Calculated properties

With PBEsol, we obtain for alpha-Ga (+1% (100) biaxial strain) a lattice parameter c of 4.521 angstrom. In experiments on Ga (Cmce), a = 4.521, b = 7.662, c = 4.527 Å (293 K, on the paper's own axes).
Calculations on RhCo2Pt3 (P4/mmm) (+1% uniaxial strain along [100]) with PBE yield a lattice parameter c of 11.31 angstrom, a D_calc of 15.91 g/cm^3, a mean nearest-neighbour (NN) spacing of 2.659 angstrom, a shortest Pt–neighbor distance in the first coordination shell of 2.642 angstrom, a first-shell Pt bond distance (max.) of 2.781 angstrom and an average transverse strain of -0.288 %.
Calculations on 33R-SiC (-1% [1-100] uniaxial strain) with LDA yield a lattice parameter c of 82.84 angstrom, a D_calc of 3.281 g/cm^3, a mean nearest-neighbour (NN) spacing of 1.868 angstrom, a shortest Si–neighbor distance in the first coordination shell of 1.867 angstrom, a first-shell Si bond distance (max.) of 1.886 angstrom and an average transverse strain of 0.156 %. As measured, unstrained SiC (33R, R3m) has a = 3.073, c = 82.96 Å. As measured, unstrained SiC (phase not stated) has a density of 3.16 g/cm³.
Calculations on MgZnSi2As4 (I-4) (-2.4% uniaxial strain along [110]) with r2SCAN yield a lattice parameter c of 11.03 angstrom, a D_calc of 4.167 g/cm^3, a mean nearest-neighbour (NN) spacing of 2.393 angstrom, a shortest Si–neighbor distance in the first coordination shell of 2.352 angstrom, a first-shell Si bond distance (max.) of 2.370 angstrom and an average transverse strain of 0.672 %.
With PBE, we obtain for tetragonal KCuMoN2 (No. 115) (-1% [100] uniaxial strain) a lattice parameter c of 6.269 angstrom, a D_calc of 4.506 g/cm^3, a mean nearest-neighbour (NN) spacing of 2.203 angstrom, a shortest Cu–neighbor distance in the first coordination shell of 2.041 angstrom, a first-shell Cu bond distance (max.) of 2.058 angstrom and an average transverse strain of 0.295 %.
With PBE, we obtain for Zn5S2Se3 (I-4m2) (+1.5% biaxial strain in the (100) plane) a lattice parameter c of 28.50 angstrom, a D_calc of 4.607 g/cm^3, a mean nearest-neighbour (NN) spacing of 2.429 angstrom, a shortest S–neighbor distance in the first coordination shell of 2.391 angstrom, a first-shell S bond distance (max.) of 2.410 angstrom and a lattice strain Δd/d_0 of the (100) planes of -0.993 %.
With PBE, we obtain for rhombohedral Na2TiWO6 (No. 146) (-0.5% [11-20] uniaxial strain) a lattice parameter c of 13.57 angstrom, a D_calc of 5.336 g/cm^3, a mean nearest-neighbour (NN) spacing of 1.969 angstrom, a shortest O–neighbor distance in the first coordination shell of 1.844 angstrom, a first-shell O bond distance (max.) of 2.060 angstrom and an average transverse strain of 0.168 %.
With r2SCAN, we obtain for rhombohedral Al2NP (No. 160) (+1.6% [1-100] uniaxial strain) a lattice parameter c of 17.33 angstrom, a D_calc of 2.711 g/cm^3, a mean nearest-neighbour (NN) spacing of 2.027 angstrom, a shortest Al–neighbor distance in the first coordination shell of 1.896 angstrom, a first-shell Al bond distance (max.) of 2.104 angstrom and an average transverse strain of -0.356 %.
With PBEsol, we obtain for trigonal La2O2Se (No. 164) (+0.5% (10-10) biaxial strain) a lattice parameter c of 7.129 angstrom, a D_calc of 6.385 g/cm^3, a mean nearest-neighbour (NN) spacing of 2.537 angstrom, a shortest Se–neighbor distance in the first coordination shell of 3.105 angstrom, a first-shell Se bond distance (max.) of 3.114 angstrom and a lattice strain Δd/d_0 of the (10-10) planes of -0.445 %. Experiment gives unstrained La2O2Se (P-3m1) a = 4.07, c = 7.124 Å (diffraction).
With PBEsol, we obtain for rhombohedral PbCdTe2 (No. 166) (+1% (11-20) biaxial strain) a lattice parameter c of 21.65 angstrom, a D_calc of 7.913 g/cm^3, a mean nearest-neighbour (NN) spacing of 3.055 angstrom, a shortest Te–neighbor distance in the first coordination shell of 3.004 angstrom, a first-shell Te bond distance (max.) of 3.222 angstrom and a lattice strain Δd/d_0 of the (11-20) planes of -0.957 %.
Calculations on cinnabar-type CdTe (No. 152) (-1.5% (10-10) biaxial strain) with PBE yield a lattice parameter c of 10.28 angstrom, a D_calc of 6.336 g/cm^3, a mean nearest-neighbour (NN) spacing of 2.862 angstrom, a shortest Te–neighbor distance in the first coordination shell of 2.857 angstrom, a first-shell Te bond distance (max.) of 2.880 angstrom and a lattice strain Δd/d_0 of the (10-10) planes of 1.514 %. In experiments on unstrained CdTe (F-43m), the density is 5.85 g/cm³ (polycrystal, hot-pressed).
Calculations on AgBiCrMoO8 (I-4) (-2% biaxial strain in the (110) plane) with PBE yield a lattice parameter c of 11.59 angstrom, a D_calc of 6.153 g/cm^3, a mean nearest-neighbour (NN) spacing of 1.837 angstrom, a shortest Ag–neighbor distance in the first coordination shell of 2.485 angstrom, a first-shell Ag bond distance (max.) of 2.620 angstrom and a lattice strain Δd/d_0 of the (110) planes of 3.043 %.
Calculations on La3In4Cl (I4/mcm) (-4.5% biaxial strain in the (100) plane) with PBEsol yield a lattice parameter c of 11.12 angstrom, a D_calc of 7.442 g/cm^3, a mean nearest-neighbour (NN) spacing of 2.858 angstrom, a shortest Cl–neighbor distance in the first coordination shell of 2.779 angstrom, a first-shell Cl bond distance (max.) of 3.389 angstrom and a lattice strain Δd/d_0 of the (100) planes of 3.029 %.
Calculations on tetragonal CuSnO2 (No. 99) (-3% [100] uniaxial strain) with PBE+D3(BJ) yield a lattice parameter c of 4.114 angstrom, a D_calc of 5.913 g/cm^3, a mean nearest-neighbour (NN) spacing of 2.013 angstrom, a shortest O–neighbor distance in the first coordination shell of 1.915 angstrom, a first-shell O bond distance (max.) of 1.981 angstrom and an average transverse strain of 1.497 %.
Calculations on BaCa2PAs (P4mm) (-1.6% biaxial strain in the (100) plane) with PBE yield a lattice parameter c of 7.114 angstrom, a D_calc of 2.991 g/cm^3, a mean nearest-neighbour (NN) spacing of 2.855 angstrom, a shortest P–neighbor distance in the first coordination shell of 2.726 angstrom, a first-shell P bond distance (max.) of 3.015 angstrom and a lattice strain Δd/d_0 of the (100) planes of 0.936 %.
Calculations on hexagonal WSiC2 (No. 186) (-2.4% (10-10) biaxial strain) with PBE yield a lattice parameter c of 11.01 angstrom, a D_calc of 8.564 g/cm^3, a mean nearest-neighbour (NN) spacing of 1.915 angstrom, a shortest Si–neighbor distance in the first coordination shell of 1.864 angstrom, a first-shell Si bond distance (max.) of 1.920 angstrom and a lattice strain Δd/d_0 of the (10-10) planes of 1.871 %.
With PBEsol, we obtain for BaAg2S2 (P-3m1) (+1.5% biaxial strain in the (10-10) plane) a lattice parameter c of 7.256 angstrom, a D_calc of 5.911 g/cm^3, a mean nearest-neighbour (NN) spacing of 2.716 angstrom, a shortest S–neighbor distance in the first coordination shell of 2.616 angstrom, a first-shell S bond distance (max.) of 2.651 angstrom and a lattice strain Δd/d_0 of the (10-10) planes of -1.269 %. When unstrained BaAg2S2 (P-3m1) is measured, a = 4.386, c = 7.194 Å (X-ray diffraction).
Calculations on TiRu (P-6m2) with PBEsol (remark: doubtful) yield a lattice parameter c of 3.992 angstrom.
Calculations on rhombohedral PbBi2SnO6 (No. 146) (+1% (10-10) biaxial strain) with LDA yield a lattice parameter c of 14.81 angstrom, a D_calc of 9.182 g/cm^3, a mean nearest-neighbour (NN) spacing of 2.161 angstrom, a shortest Sn–neighbor distance in the first coordination shell of 2.057 angstrom, a first-shell Sn bond distance (max.) of 2.136 angstrom and a lattice strain Δd/d_0 of the (10-10) planes of -1.288 %.
Calculations on Ni3Fe (R-3m) (+0.5% biaxial strain in the (11-20) plane) with PBEsol yield a lattice parameter c of 24.30 angstrom, a D_calc of 9.059 g/cm^3, a mean nearest-neighbour (NN) spacing of 2.451 angstrom, a shortest Fe–neighbor distance in the first coordination shell of 2.451 angstrom, a first-shell Fe bond distance (max.) of 2.475 angstrom and a lattice strain Δd/d_0 of the (11-20) planes of -0.353 %.
With PBE+D3(BJ), we obtain for tetragonal BiYO2Te (No. 107) (+0.8% [100] uniaxial strain) a lattice parameter c of 12.44 angstrom, a D_calc of 7.822 g/cm^3, a mean nearest-neighbour (NN) spacing of 2.494 angstrom, a shortest Te–neighbor distance in the first coordination shell of 3.376 angstrom, a first-shell Te bond distance (max.) of 4.325 angstrom and an average transverse strain of -0.222 %.
Calculations on hexagonal Zr6NiTe2 (No. 189) (-2.4% (10-10) biaxial strain) with LDA yield a lattice parameter c of 3.548 angstrom, a D_calc of 8.098 g/cm^3, a mean nearest-neighbour (NN) spacing of 2.736 angstrom, a shortest Ni–neighbor distance in the first coordination shell of 2.528 angstrom, a first-shell Ni bond distance (max.) of 2.556 angstrom and a lattice strain Δd/d_0 of the (10-10) planes of 2.030 %.
Calculations on BeCl2 (P-3m1) (+0.8% uniaxial strain along [1-100]) with PBE+D3(BJ) (remark: doubtful) yield a lattice parameter c of 5.750 angstrom.
With PBE, we obtain for rhombohedral CdMnTe2 (No. 160) (-1.5% [11-20] uniaxial strain) (remark: not the ground state) a lattice parameter c of 22.38 angstrom, a D_calc of 5.172 g/cm^3, a mean nearest-neighbour (NN) spacing of 2.767 angstrom, a shortest Te–neighbor distance in the first coordination shell of 2.728 angstrom, a first-shell Te bond distance (max.) of 2.862 angstrom and an average transverse strain of 0.516 %.